Computed values

Experimentally, Tl2O (R-3m) has a = 3.516, c = 37.67 Å (trigonal).
Task: estimate the PBE0 result for rhombohedral Tl2O [R-3m, No. 166].
Answer: a 3.553 Å and unit-cell edge length c 39.594 Å

In experiments on RhSn2 (I4/mcm), a = 6.411, c = 5.654 Å (CuAl2 type).
Task: estimate the vdW-DF2 result for tetragonal RhSn2 [I4/mcm, No. 140].
Answer: a 6.741 Å and unit-cell edge length c 6.028 Å

Experimentally, BiTeCl (P63mc) has a = 4.241 Å.
Q: What does r2SCAN+D4 give for BiTeCl [P63mc]?
A: The a is 4.268 Å and the unit-cell edge length c is 12.735 Å.

In experiments on Tl3AsS4 (Pnma), a = 8.894, b = 10.855, c = 9.079 Å (diffraction, on the paper's own axes).
Q: What does RPBE give for Tl3AsS4 [Pnma] (remark: it relaxed far from the starting structure)?
A: The a is 9.978 Å, the unit cell dimension b is 12.371 Å and the unit-cell edge length c is 9.698 Å.

In the lab, LaOBr (P4/nmm) shows a = 4.159 Å (PbFCl type).
Task: estimate the r2SCAN+rVV10 result for tetragonal LaOBr [P4/nmm, No. 129].
Answer: a 4.144 Å and unit-cell edge length c 7.410 Å

As measured, CdS (P63mc) has a = 4.135, c = 6.749 Å (hexagonal).
Q: What does r2SCAN give for wurtzite CdS [P6_3mc, No. 186]?
A: The a is 4.162 Å and the unit-cell edge length c is 6.760 Å.

Experiment gives PbSe (Fm-3m) a = 6.124 Å (298 K).
Q: What does rev-vdW-DF2 give for B1 PbSe?
A: The a is 6.165 Å.

As measured, NdIr2 (Fd-3m) has a = 7.605 Å (C15 Cu2Mg type).
Q: What does r2SCAN+D4 give for cubic NdIr2 [Fd-3m, No. 227]?
A: The a is 7.626 Å.

As measured, SnSe2 (P-3m1) has a = 3.811 Å (CdI2 type (C6)).
Q: What does RPBE give for 1T-SnSe2 [P-3m1] (remark: it relaxed far from the starting structure)?
A: The a is 3.912 Å and the unit-cell edge length c is 8.354 Å.

When FeWO4 (P2/c) is measured, a = 4.725, b = 5.696, c = 4.95 Å (neutron powder diffraction, on the paper's own axes).
Task: estimate the PBEsol result for ferberite (FeWO4).
Answer: a 4.643 Å, unit cell dimension b 5.644 Å, unit-cell edge length c 4.914 Å and crystallographic angle β 89.32 °

In experiments on ScIr2 (Fd-3m), a = 7.348 Å (C15).
Task: estimate the rVV10 result for cubic Laves phase ScIr2.
Answer: a 7.467 Å

Task: estimate the PBE+D3 result for Cs3Nb2AsSe11 [Cc].
Answer: a 15.147 Å, unit cell dimension b 13.791 Å, unit-cell edge length c 10.121 Å and crystallographic angle β 97.73 °

Experiment gives MgS (F-43m) a = 5.62 Å (zincblende).
Q: What does rev-vdW-DF2 give for cubic MgS [F-43m, No. 216]?
A: The a is 5.674 Å.

In the lab, BiSI (Pnma) shows a = 8.516, b = 4.176, c = 10.264 Å (powder, 300 K, synchrotron XRD, on the paper's own axes).
Q: What does BLYP give for demicheleite-(I) (BiSI) [Pnma, No. 62] (remark: it relaxed far from the starting structure)?
A: The a is 10.467 Å, the unit cell dimension b is 4.371 Å and the unit-cell edge length c is 13.346 Å.

In experiments on BiOI (P4/nmm), a = 3.99, c = 9.14 Å (PbFCl type).
Task: estimate the rVV10 result for tetragonal BiOI [P4/nmm, No. 129].
Answer: a 4.060 Å and unit-cell edge length c 9.308 Å

As measured, LiGaS2 (Pna21) has a = 6.513, b = 7.863, c = 6.218 Å (diffraction, on the paper's own axes).
Task: estimate the PBE0 result for orthorhombic LiGaS2.
Answer: a 6.555 Å, unit cell dimension b 7.880 Å and unit-cell edge length c 6.232 Å

In the lab, TmPO4 (I41/amd) shows a = 6.822, c = 5.98 Å (zircon, powder XRD).
Task: estimate the LDA result for TmPO4 [I41/amd].
Answer: a 6.718 Å and unit-cell edge length c 5.886 Å

Experimentally, AgSbO3 (Fd-3m) has a = 10.27 Å (powder X-ray diffraction).
Task: estimate the optB88-vdW result for cubic AgSbO3 [Fd-3m, No. 227].
Answer: a 10.392 Å

In the lab, GdAg2 (I4/mmm) shows a = 3.728, c = 9.296 Å (MoSi2 type, X-ray diffraction).
Q: What does AM05 give for tetragonal GdAg2 [I4/mmm, No. 139]?
A: The a is 3.696 Å and the unit-cell edge length c is 9.264 Å.

In the lab, MnAs (P63/mmc) shows a = 3.72 Å (hP4).
Q: What does r2SCAN+D3 give for alpha-MnAs [P63/mmc]?
A: The a is 3.724 Å and the unit-cell edge length c is 5.656 Å.

In experiments on CaMgSiO4 (Pnma), a = 11.105, b = 6.381, c = 4.821 Å (diffraction, on the paper's own axes).
Q: What does BLYP give for monticellite (CaMgSiO4) [Pnma, No. 62]?
A: The a is 11.306 Å, the unit cell dimension b is 6.463 Å and the unit-cell edge length c is 4.898 Å.

Measurements on ScAu (Pm-3m) find a = 3.37 Å (CsCl type, 298 K).
Q: What does MS2 give for ScAu [Pm-3m]?
A: The a is 3.370 Å.

As measured, Sb2Se3 (Pnma) has a = 11.68 Å (300 K, on the paper's own axes).
Q: What does r2SCAN+D3 give for orthorhombic Sb2Se3 [Pnma, No. 62]?
A: The a is 12.003 Å, the unit cell dimension b is 3.985 Å and the unit-cell edge length c is 11.593 Å.

Experimentally, K3B6O10Cl (R3m) has a = 10.075, c = 8.864 Å (296 K, diffraction).
Task: estimate the r2SCAN result for rhombohedral K3B6O10Cl [R3m, No. 160].
Answer: a 10.070 Å and unit-cell edge length c 8.864 Å

In experiments on Fe2Mo3O8 (P63mc), a = 5.782, c = 10.053 Å (kamiokite).
Q: What does optB86b-vdW give for hexagonal Fe2Mo3O8 [P6_3mc, No. 186]?
A: The a is 5.787 Å and the unit-cell edge length c is 9.837 Å.

As measured, Li2CO3 (C2/c) has a = 8.345, b = 4.975, c = 6.16 Å (4 K, neutron powder diffraction, on the paper's own axes).
Q: What does r2SCAN give for zabuyelite (Li2CO3)?
A: The a is 8.325 Å, the unit-cell edge length c is 6.156 Å and the crystallographic angle β is 114.19 °.

When CsNbB2O6 (Pmn21) is measured, a = 7.527, b = 3.988, c = 9.717 Å (diffraction, on the paper's own axes).
Task: estimate the vdW-DF3-opt2 result for CsNbB2O6 [Pmn21].
Answer: a 7.580 Å, unit cell dimension b 3.970 Å and unit-cell edge length c 9.705 Å

When CsSnI3 (Pnma) is measured, a = 10.35, b = 4.763, c = 17.684 Å (300 K, diffraction, on the paper's own axes).
Task: estimate the RPBE result for yellow-phase CsSnI3.
Answer: a 11.721 Å, unit cell dimension b 4.945 Å and unit-cell edge length c 18.457 Å

Experimentally, Bi12SiO20 (I23) has a = 10.103 Å (single crystal).
Task: estimate the PBEsol result for Bi12SiO20 [I23].
Answer: a 10.077 Å

Measurements on NdN (Fm-3m) find a = 5.15 Å (NaCl type).
Task: estimate the revPBE result for NaCl-type NdN.
Answer: a 5.193 Å

Task: estimate the HSE06+D3 result for orthorhombic Ba8Sn4S15 [Pca2_1, No. 29].
Answer: a 28.318 Å, unit cell dimension b 8.354 Å and unit-cell edge length c 25.123 Å

In experiments on OsSe2 (Pa-3), a = 5.945 Å (pyrite type).
Q: What does r2SCAN+D4 give for OsSe2 [Pa-3]?
A: The a is 5.997 Å.